Sn2SSe3 (P3m1) by PBE+D3(BJ) -> unit-cell edge length a 3.797 Å, cell parameter along the c axis 11.91 Å
tetragonal VTaC₂ (P4/mmm) by DFT (r2SCAN) -> unit-cell edge length a 3.067 Å, cell parameter along the c axis 4.326 Å
W2MoGe2Si4 (Cm), Al substituting for Si (next to 2 Ge, 3 Mo, 3 Si and 2 W), 1 in 12 by DFT (PBEsol) -> unit-cell edge length a 8.605 Å, b 3.233 Å, cell parameter along the c axis 9.714 Å, mean dopant–neighbour distance over the 10 closest atoms 2.652 Å, change in average atomic volume 0.532 %
B19 MoIr (Pmma) by DFT (r2SCAN) -> unit-cell edge length a 4.437 Å, b 2.762 Å, cell parameter along the c axis 4.828 Å, ρ 16.18 g/cc, average nearest-neighbour interatomic distance 2.717 Å, separation of the closest pair of atoms 2.717 Å; vs experimental value: a = 4.429, b = 2.752, c = 4.804 Å (diffraction, on the paper's own axes)
Si5C4Ge (Cm) by DFT (r2SCAN) -> unit-cell edge length a 5.573 Å, b 16.44 Å, cell parameter along the c axis 3.159 Å
hexagonal Cr₃Te₂Se (P6̄m2) by DFT (PBEsol) -> unit-cell edge length a 3.806 Å, cell parameter along the c axis 10.00 Å, ρ 6.488 g/cc, average nearest-neighbour interatomic distance 2.724 Å, separation of the closest pair of atoms 2.652 Å
rhombohedral Cu₆As₂P₃Br₃ (R3) by DFT (PBE) -> unit-cell edge length a 11.74 Å, cell parameter along the c axis 7.697 Å
rhombohedral GaAl₃PAs₃ (R3m) by DFT (PBE) -> unit-cell edge length a 4.015 Å, cell parameter along the c axis 39.33 Å, ρ 3.686 g/cc, average nearest-neighbour interatomic distance 2.442 Å, separation of the closest pair of atoms 2.382 Å
orthorhombic Ti₂GaAl (Pmmm), substitutional Ta on the Ti site, doped with 6.25% tantalum and biaxially strained by +1% in the (001) plane (tetragonal {100}) by DFT (PBE) -> unit-cell edge length a 2.853 Å, b 4.070 Å, cell parameter along the c axis 5.582 Å, mean dopant–neighbour distance over the 12 closest atoms 2.847 Å, change in average atomic volume 0.219 %
trigonal Ge₆S₃Se₂Te (P3m1) by DFT (PBEsol) -> unit-cell edge length a 3.885 Å, cell parameter along the c axis 19.41 Å
ScNbSi2 (Pmn21) by DFT (PBE) -> unit-cell edge length a 3.687 Å, b 6.946 Å, cell parameter along the c axis 5.171 Å, ρ 4.866 g/cc, average nearest-neighbour interatomic distance 2.541 Å, separation of the closest pair of atoms 2.427 Å
antifluorite Li₂Se by DFT (PBE) -> unit-cell edge length a 6.006 Å, ρ 2.846 g/cc, average nearest-neighbour interatomic distance 2.601 Å, mean Li–neighbor distance (4 nearest neighbors) 2.601 Å; vs experimental value: a = 6.017 Å (antifluorite), density 2.83 g/cm³ (fluorite, X-ray)
cubic Li (Im3̄m) by DFT (PBE) -> unit-cell edge length a 3.432 Å; vs experimental value: a = 3.509 Å (cI2, 298 K)
hexagonal YSeH (P6̄m2), (0001) biaxial strain ε∥ = +0.5%, ordered-cell indexing by DFT (PBE) -> unit-cell edge length a 3.863 Å, cell parameter along the c axis 3.909 Å; vs experimental value: unstrained YSeH (P-6m2): a = 3.833 Å
rhombohedral Hf₂Ti₃CN₄ (R3̄m), substitutional W on the Ti site (site 2 of 2), sublattice concentration 1/12 by DFT (r2SCAN) -> unit-cell edge length a 3.113 Å, cell parameter along the c axis 37.70 Å, mean dopant–neighbour distance over the 6 closest atoms 2.180 Å, change in average atomic volume 0.150 %
rhombohedral In₂Ga₂PSb₃ (R3m), substitutional Pb on the Ga site (next to 3 P and 1 Sb), doped with 25% lead by DFT (PBEsol) -> unit-cell edge length a 4.446 Å, cell parameter along the c axis 43.34 Å, mean dopant–neighbour distance over the 4 closest atoms 2.767 Å, change in average atomic volume 5.254 %